The (100) facet of Pd<sub>5</sub>Cu<sub>2</sub> intermetallic (C2/m) (5.5 Å thick) was studied in PET-OMat-S (machine-learned potential), where its surface formation energy equals 1.5 J m-2. Within vdW-DF-cx, the Cl<sub>N</sub> defect (next to 6 Ti) in hafnium titanium nitride HfTi<sub>2</sub>N<sub>3</sub> (P-3m1) (substituted fraction x = 1/12) (remark: doubtful: it includes the strain energy of another functional's geometry) is found to have a substitution energy of 3.4 eV. The (100) facet of lithium barium gallium phosphide LiBaGaP<sub>2</sub> (I-4m2) (6.0 Å thick) was studied in PBEsol, where its E<sub>vac</sub> − E<sub>F</sub> equals 3.8 eV. Within SevenNet-l3i5 (machine-learned potential), the hafnium niobium nitride HfNb<sub>3</sub>N<sub>4</sub> (Pm-3m) is found to have an atomic volume of 11 A^3/atom. the β-Ag<sub>2</sub>Te(001) surface (P2<sub>1</sub>/c) (3.9 Å thick) was studied in PBE, where its average nearest-neighbor distance equals 2.717 angstrom, its slab thickness d between the centres of the outermost atoms equals 2.542 angstrom and its shortest interatomic contact equals 2.662 angstrom. Within CHGNet 0.3.0 (machine-learned potential), the titanium iron nickel oxide Ti<sub>2</sub>FeNi<sub>3</sub>O<sub>8</sub> (C2/m) is found to have an atomic volume of 11 A^3/atom. The neutral V<sub>Ti</sub> defect (site 1 of 2) in barium strontium titanium oxide BaSrTi<sub>2</sub>O<sub>6</sub> (Cm) (cell size N<sub>atoms</sub> = 30) was studied in PBEsol, where its average outward relaxation of the first-neighbor shell around the defect equals 0.131 angstrom and its largest displacement magnitude among host-lattice atoms equals 0.258 angstrom. Within PET-MAD-S 1.6 (machine-learned potential), ordered Hf<sub>0.2</sub>Ti<sub>0.8</sub>N (Immm) is found to have a B<sub>0</sub> of 242 GPa. A neutral Co vacancy in CoNi (R-3m) (32-atom cell, Co-rich) was studied in PET-OMat-S (machine-learned potential), where its defect formation enthalpy ΔH<sub>f</sub> equals 1.6 eV. Within PBEsol, a neutral Pt-on-Ti antisite in half-Heusler TiPtGe (F-43m) (24-atom cell, from the pure elements) (remark: doubtful: it includes the strain energy of another functional's geometry) is found to have a defect formation enthalpy ΔH<sub>f</sub> of 3.9 eV. C (R-3m) was studied in LDA, where its atomic volume equals 9 A^3/atom. In the lab, C (Fd-3m) shows a volume of 5.67 Å³/atom (diffraction). Within PBE, the neutral Si<sub>Ni</sub> defect in ε-FeSi-type NiSi (cell size N<sub>atoms</sub> = 32) is found to have an average outward relaxation of the first-neighbor shell around the defect of 0.044 angstrom and a largest displacement magnitude among host-lattice atoms of 0.162 angstrom. Within Stillinger-Weber (force field), zinc-blende CdTe (F-43m) is found to have an atomic volume of 34 A^3/atom. In experiments on it, the volume is 34.01 Å³/atom (diffraction). A sheet of orthorhombic GeS (Pnma) (4 layers) was studied in rev-vdW-DF2, where its average nearest-neighbor distance equals 2.449 angstrom, its thickness between the outermost atoms equals 18.42 angstrom and its mean layer spacing equals 5.267 angstrom. A two-dimensional structure of rhombohedral Sb<sub>2</sub>Se<sub>3</sub> (R-3m) (number of layers: 2) was studied in LDA, where its E<sub>vac</sub> − E<sub>CBM</sub> equals 5.0 eV. When Sb2Se3 (Pnma) is measured, the electron affinity is 4.15 eV. The neutral V<sub>Nb</sub> defect (site 1 of 2) in NbSiC<sub>2</sub> (P3m1) (cell size N<sub>atoms</sub> = 32) was studied in PBEsol, where its average outward relaxation of the first-neighbor shell around the defect equals 0.093 angstrom and its largest displacement magnitude among host-lattice atoms equals 0.111 angstrom. Within PBEsol+U, the (100) facet of sodium lanthanum titanium oxide NaLaTi<sub>2</sub>O<sub>6</sub> (I-42m) (8.2 Å thick) is found to have a theoretical band gap of 2.7 eV. Within HSE06@PBE, the (010) facet of silver thallium telluride AgTlTe (Pnma) (9.9 Å thick) (remark: doubtful: the cells may differ in a second way, such as a distortion that only some of them made, so their differences needn't come from the stated change) is found to have a theoretical direct band gap of 1.807 eV. The (11-20) surface of Ge3C (P3m1) (7.3 Å film) was studied in LDA, where its E<sub>vac</sub> − E<sub>CBM</sub> equals 4.2 eV. Within PBE, a two-dimensional structure of InGaSTe (remark: doubtful) is found to have an E<sub>vac</sub> − E<sub>VBM</sub> of 5.2 eV. The neutral V<sub>Y</sub> defect in YGa<sub>3</sub> intermetallic (P6<sub>3</sub>/mmc) (24-atom cell, Ga-rich growth conditions) was studied in MACE-MPA-0 (machine-learned potential), where its defect formation enthalpy ΔH<sub>f</sub> equals 0.5 eV. the sodium hydride Na<sub>2</sub>H (P-3m1) was studied in PBEsol+D3(BJ), where its electronic DOS in a window of about ±0.4 eV centered on the Fermi energy equals 0.204 states/eV per atom. The neutral V<sub>Te</sub> defect (site 1 of 9) in Bi<sub>2</sub>Sb<sub>4</sub>Te<sub>9</sub> (P1) (pure-element reservoirs, 30-atom supercell) was studied in r²SCAN+D3(BJ), where its defect formation enthalpy ΔH<sub>f</sub> equals 1.6 eV. Within r2SCAN, a (0001) slab of Te (thickness t ≈ 14 Å) is found to have an E<sub>vac</sub> − E<sub>F</sub> of 4.7 eV.